Simulation summary

Formula & Symmetry & Case & Functional & one-shot GW band gap [eV] & experimental value \\
\hline
Bi4O7 & No. 2 & against: water & G0W0@r²SCAN & 2.38 & band gap = 1.89 eV (optical gap quoted from earlier work) \\
ordered inverse spinel magnesium indate & No. 91 & against: water & G0W0@r²SCAN & 3.64 & - \\
Ba2CdGe2O7 & P-421m & - & G0W0@r²SCAN & 5.47 & - \\
Ca5CdO6 & No. 12 & - & G0W0@r²SCAN & 5.32 & - \\
Sr3Ga3N5 & No. 2 & - & G0W0@r²SCAN & 2.81 & - \\
Y3Ge6N11 & P4bm & - & G0W0@r²SCAN & 4.30 & - \\
RbHCl2 & No. 140 & - & G0W0@r²SCAN & 8.69 & - \\
aluminium arsenite & No. 148 & - & G0W0@r²SCAN & 6.48 & - \\
bismuth orthoniobate & No. 88 & - & G0W0@r²SCAN & 4.27 & BiNbO4 (phase not stated): band gap = 2.6 eV \\
InSbSe & No. 62 & atoms: as cut & G0W0@r²SCAN & 1.20 & - \\
orthorhombic InS & Pnnm & - & G0W0@r²SCAN & 1.95 & band gap = 2.11 eV (orthorhombic, single crystal, 10 K, optical absorption) \\
scheelite-type barium tungsten oxide & - & - & G0W0@r²SCAN & 7.33 & - \\
Sr6CaHf(BO3)6 & R-3 & - & G0W0@r²SCAN & 7.69 & - \\
bismuth metasilicate & No. 36 & - & G0W0@r²SCAN & 4.51 & - \\
Mg5CdO6 & No. 12 & - & G0W0@r²SCAN & 5.68 & - \\
SrAs2O6 & No. 162 & - & G0W0@r²SCAN & 6.63 & - \\
Sr2WO5 & No. 62 & - & G0W0@r²SCAN & 4.92 & Sr2WO5 (Pna21): band gap = 4.0 eV (powder, UV-vis diffuse reflectance) \\
Rb3NaW2O8 & No. 164 & - & G0W0@r²SCAN & 7.72 & - \\
rhombohedral Bi2Se3 & R-3m & - & G0W0@r²SCAN & 0.86 & band gap = 0.27 eV (tetradymite, 298 K) \\
ZnV2O6 & Pbcn & - & G0W0@r²SCAN & 3.40 & ZnV2O6 (C2/m): band gap = 2.09 eV (powder, diffuse reflectance) \\
monoclinic lanthanum orthotantalate & - & - & G0W0@r²SCAN & 5.49 & - \\
chalcopyrite BeSnAs2 & No. 122 & - & G0W0@r²SCAN & 1.42 & - \\
BiCd2O2(AsO4) & Cmc21 & - & G0W0@r²SCAN & 3.82 & - \\
germanium ditelluride & No. 43 & - & G0W0@r²SCAN & 1.47 & GeTe2 (amorphous): optical gap = 0.85 eV (film, as-deposited by vacuum evaporation, Tauc plot) \\